Task: estimate the DFT-r2SCAN result for Be₃Hg₂Se₃Te₂ [Cm] ([010] axis strained uniaxially by +2%).
Answer: harmonic mean of the directional hole effective masses 0.427 m_e, E(ε) − E(0) 2.024 meV per atom and applied uniaxial stress (σ > 0 for tension) 1.366 GPa

Task: estimate the DFT-PBEsol result for Hf3Zr3GeSi2 [P-62m] (+0.5% biaxial strain in the (11-20) plane).
Answer: volume per atom 19.2 Å³/atom

Task: estimate the DFT-r2SCAN result for Al₃NiPt₂Hf₃ [P6̄2m] ([0001] axis strained uniaxially by +0.8%).
Answer: volume per atom 16.8 Å³/atom

Task: estimate the DFT-HSE06 result for LaKBr₄ [P4/mmm].
Answer: theoretical direct band gap 4.448 eV, Hill-averaged shear modulus GH 11.02 GPa, isotropic Young's modulus in the Voigt–Reuss–Hill (VRH) scheme 28.67 GPa, C11 48.54 GPa, C12 28.98 GPa and C13 9.94 GPa

Task: estimate the Hartree-Fock result for Mg₄PbS₃Se₂ [Imm2] (constrained to the PbCd₄S₃Se₂ lattice).
Answer: theoretical E_gap 7.36 eV

Task: estimate the HSE06+D3 result for C₆H₄F₄Br₂N₂ [P1̄] (remark: doubtful).
Answer: me* 5.54 m_e

Q: What does AM05 give for SnMgLi₂ [F4̄3m]?
A: The volume per atom is 19.2 Å³/atom.

Task: estimate the DFT-r2SCAN result for Co₂Ta [Fd3̄m] (remark: doubtful; without LO-TO splitting).
Answer: top zone-centre optical mode 379 cm^-1

Task: estimate the r2SCANh result for SrO₂ [I4/mmm] ([100] axis strained uniaxially by +1%).
Answer: theoretical E_gap 4.25 eV

Task: estimate the DFT-HSE06 result for MoN [P6₃/mmc] ((112̄0) in-plane biaxial strain of -1.5%).
Answer: theoretical E_gap 0.00 eV
Experiment gives unstrained MoN (P63mc) a band gap of 0 eV (a metal, no gap).

Q: What does DFT-HSE06 give for CoNb₁₅ [Cmmm] ([010] axis strained uniaxially by -0.8%)?
A: The D(E) averaged from about 0.4 eV below to about 0.4 eV above EF is 0.972 states/eV per atom.

Task: estimate the DFT-r2SCAN result for Mo₂W₂RuTa [I4/mmm].
Answer: D(E) averaged from about 0.4 eV below to about 0.4 eV above EF 0.904 states/eV per atom

Q: What does DFT-HSE06 give for LuF₃ [Pmmn] (constrained to the LaF₃ lattice)?
A: The me* is 0.50 m_e.

Task: estimate the DFT-PBEsol result for Hf3Si3N8 [R3] (+4.5% biaxial strain in the (0001) plane, other dimensions held).
Answer: me* 1.91 m_e

Q: What does OFR2 give for PtRh3Al4 [Im-3m]?
A: The formation energy per atom is -1.02 eV atom⁻¹.

Q: What does DFT-r2SCAN give for In₃Mg [Pm3̄m] (remark: doubtful)?
A: The average Fermi velocity is 13.55 10⁵ m/s.

Task: estimate the OFR2 result for FeTi2Ga2 [P4/mbm] (+1.5% biaxial strain in the (001) plane).
Answer: net spin moment 0.19 Bohr magnetons per atom

Q: What does SevenNet-l3i5 (machine-learned potential) give for Al₃Co₄Ti [I4/mmm]?
A: The Hill-averaged shear modulus GH is 67.43 GPa, the isotropic Young's modulus in the Voigt–Reuss–Hill (VRH) scheme is 178.0 GPa, the C11 is 261.9 GPa, the C12 is 84.44 GPa, the C13 is 140.3 GPa and the C33 is 229.1 GPa.

Q: What does DFT-PBEsol give for Sn₄AuAgLa₄ [Cm]?
A: The D(E) averaged from about 0.2 eV below to about 0.2 eV above EF is 0.828 states/eV per atom.

Q: What does DFT-r2SCAN give for ordered GeTe₀.₅S₁.₅ [C2] ([010] axis strained uniaxially by +1%)?
A: The median photon energy of the optical transitions is 5.216 eV, the E(ε) − E(0) is 0.143 meV per atom and the applied uniaxial stress (σ > 0 for tension) is 0.256 GPa.

Q: What does DFT-PBEsol give for SnW₃ [Pm3̄n]?
A: The Hill-averaged Poisson ratio is 0.304, the vL (polycrystal) is 4.982 km s⁻¹, the polycrystalline transverse sound velocity is 2.644 km s⁻¹ and the elastic Debye temperature θD is 345.7 K.

Q: What does DFT-r2SCAN give for CsIBr₆ [P1̄] (initially P1̄)?
A: The volume per atom is 40.2 Å³/atom.

Task: estimate the DFT (LDA) result for ordered TiTe₁.₂₅S₀.₇₅ [Cm].
Answer: D(E) averaged from about 0.4 eV below to about 0.4 eV above EF 0.473 states/eV per atom

Task: estimate the SCAN result for Ba4YSbSe8 [Cmmm] (remark: doubtful: it includes the strain energy of another functional's geometry).
Answer: formation energy per atom -1.65 eV atom⁻¹

Task: estimate the DFT-HSE06 result for Cs₂Se₅ [C2/m] (constrained to the Cs₂Te₅ lattice).
Answer: theoretical E_gap 1.04 eV

Task: estimate the DFT-HSE06 result for WFeO₄ [P1̄] (constrained to the CuWO₄ lattice).
Answer: highest spin moment of any atom 3.664 Bohr magnetons
In experiments on unstrained WFeO4 (P2/c), the ordered moment is 4.75 μB (for Fe, 30 K, neutron powder diffraction).

Q: What does DFT-r2SCAN give for PdPtFe₃Mn₃ [P4mm] (constrained to the Mn₃Fe₃PtNi lattice)?
A: The D(E) averaged from about 0.2 eV below to about 0.2 eV above EF is 0.593 states/eV per atom, the electron spin polarization in an energy window around EF is -49.76 % and the highest spin moment of any atom is 3.788 Bohr magnetons.

Task: estimate the DFT-HSE06 result for Zr3TiC2Pb2 [P3m1].
Answer: C33 247.2 GPa, C44 82.32 GPa, Hill-averaged Poisson ratio 0.237, vL (polycrystal) 5.246 km s⁻¹, polycrystalline transverse sound velocity 3.080 km s⁻¹ and elastic Debye temperature θD 390.6 K

Task: estimate the DFT-r2SCAN result for LaYCu2O4 [P-3m1].
Answer: compression modulus 117 GPa

Task: estimate the DFT-r2SCAN result for PtRuTa₂ [Cmmm] ([001] axis strained uniaxially by -0.8%).
Answer: theoretical E_gap 0.00 eV

Task: estimate the DFT-r2SCAN result for AlCuS₂ [Pmn2₁].
Answer: volume per atom 18.5 Å³/atom
Experiment gives AlCuS2 (I-42d) a volume of 18.38 Å³/atom (diffraction).

Task: estimate the r2SCAN+D4 result for Bi₂UO₆ [P3̄m1].
Answer: volume per atom 13.8 Å³/atom